Within revPBE, η-Ti4Ni2O is found to have a μ_spin(Ti) of 0.17 Bohr magnetons and a μ_spin(Ni) of 0.09 Bohr magnetons.
cubic perovskite KNiF3 was studied in PBE+D3 (remark: in its own antiferromagnetic order), where its magnetic moment equals 0.00 Bohr magnetons per atom.
Within SCAN, Ba2SmInTe5 [Cmc2_1, No. 36] is found to have an a of 4.587 Å, a lattice constant b of 20.530 Å and a length of lattice vector c of 14.269 Å. As measured, it has a = 4.535, b = 20.151, c = 14.086 Å (153 K, diffraction, on the paper's own axes).
Within vdW-DF2, LiN3 [C2/m] is found to have an average volume per atom of 11.3 Å³/atom.